DFT (PBEsol) run on PuNi3-type YNi3 finished: V/N = 13.8 Å³/atom; vs lab value: volume = 14.57 Å³/atom (diffraction)